How well do first-principles methods describe Y4BBr6 (C2/c)?

### Volume
| source | value | notes |
|---|---|---|
| r2SCAN+rVV10 | 27.78 Å³/atom | calculated |
| experiment | 27.70 Å³/atom | diffraction |